Simulation summary

We ran PET-MAD-S 1.6 (machine-learned potential) on SbBPAs (R3m) and found that its formation energy is 0.03 eV per atom.

We ran rSCAN on lanthanum scandate (P3m1) (remark: doubtful: it includes the strain energy of another functional's geometry) and found that its formation energy is -3.66 eV per atom.

We ran GGA-PBEsol on Ti4NbN5 (R-3m) and found that its formation energy is -1.81 eV per atom.

When Co₄HfTaSi₄ (Cmmm) is calculated with PET-OMat-S (machine-learned potential), the formation energy is -0.63 eV per atom.

We ran r2SCAN+rVV10 on Mg2ScPO2 (I4/mmm) (remark: doubtful: it includes the strain energy of another functional's geometry) and found that its formation energy is -2.44 eV per atom.

We ran PET-OMAD-S+D3(BJ) (machine-learned potential) on AgAlSSe (R3m) and found that its formation energy is -0.50 eV per atom.

We ran GGA-PBE on SrPbTi₂O₆ (I-42m) (remark: doubtful: it includes the strain energy of another functional's geometry) and found that its formation energy is -2.68 eV per atom.

We ran GGA-PBE on Co₃Ag₂Cu (P3m1) and found that its formation energy is 0.26 eV per atom.

We ran PET-OMat-S (machine-learned potential) on AlBNP (P-6m2) (remark: doubtful: it includes the strain energy of another functional's geometry) and found that its formation energy is 1.22 eV per atom.

When B₂NP (P3m1) is calculated with PET-MAD-S 1.6 (machine-learned potential), the formation energy is -0.31 eV per atom.

When Li₂MnFeO₄ (P2) is calculated with GGA-PBEsol (remark: doubtful: it includes the strain energy of another functional's geometry), the formation energy is -1.90 eV per atom.

We ran PBE+D3(BJ) on MgInAlO₄ (Imma) (remark: doubtful: it includes the strain energy of another functional's geometry) and found that its formation energy is -2.35 eV per atom.

We ran SevenNet-l3i5 (machine-learned potential) on GaAlN2 (Cm) (Cm order with 50% unlike pairs) and found that its formation energy is -0.98 eV per atom.

We ran vdW-DF-C09 on ordered Cd₀.₈Hg₀.₂Se (Cm) and found that its formation energy is -0.43 eV per atom.

When Mo3Mn3Sn2 (Pm) is calculated with r²SCAN (remark: doubtful: it includes the strain energy of another functional's geometry), the formation energy is 0.40 eV per atom.

In experiments on YAl2 (Fd-3m), the formation enthalpy is -160.4 kJ/mol (Calvet calorimetry). When yttrium dialuminide (Fd-3m) is calculated with PET-MAD-S 1.6 (machine-learned potential), the formation energy is -0.59 eV per atom.

We ran r²SCAN on ordered Sn₀.₂₅Ge₀.₃₇₅Si₀.₃₇₅ (Pm) and found that its formation energy is 0.12 eV per atom.

When Laves phase KBi₂ is calculated with GGA-PBEsol, the formation energy is -0.30 eV per atom.

When Sn₃S₄Se₂ (P3m1) is calculated with LAK (remark: doubtful: it includes the strain energy of another functional's geometry), the formation energy is -0.43 eV per atom.

When Cu₃Zn₅O₈ (Amm2) is calculated with MACE-MPA-0 (machine-learned potential), the formation energy is -1.16 eV per atom.

When AlSc4N5 (R-3m) is calculated with PET-OMAD-S (machine-learned potential), the formation energy is -1.92 eV per atom.

We ran vdW-DF on zinc silicon nitride (P-6m2) and found that its formation energy is 0.24 eV per atom.

When GaAlNAs (Pmc2₁) is calculated with GGA-PBE, the formation energy is -0.43 eV per atom.

We ran r2SCAN+rVV10 on K2PtC2 (P-3m1) and found that its formation energy is -0.18 eV per atom.

We ran rVV10 on ScBN₂ (Cm) and found that its formation energy is -1.09 eV per atom.

When Sn₆O (P-31c) is calculated with GGA-PBEsol, the formation energy is -0.21 eV per atom.

Experimentally, PbSe (Fm-3m) has a formation enthalpy of -102.9 kJ/mol (298 K). We ran LDA on rock-salt PbSe (Fm-3m) and found that its formation energy is -0.53 eV per atom.

When TaWCrC (P-6m2) is calculated with MACE-MPA-0 (machine-learned potential), the formation energy is 0.03 eV per atom.

We ran r²SCAN on CoRu₂ (Fm-3m) (remark: doubtful: it includes the strain energy of another functional's geometry) and found that its formation energy is 0.75 eV per atom.

We ran GGA-PBEsol on TiWCu₆ (Pmm2) and found that its formation energy is 0.12 eV per atom.

When Cs₅KFe₂O₅ (Cm) is calculated with PBE+U, the formation energy is -1.43 eV per atom.

When Ir₅Ni (P-6m2) is calculated with PET-OMat-S (machine-learned potential), the formation energy is 0.07 eV per atom.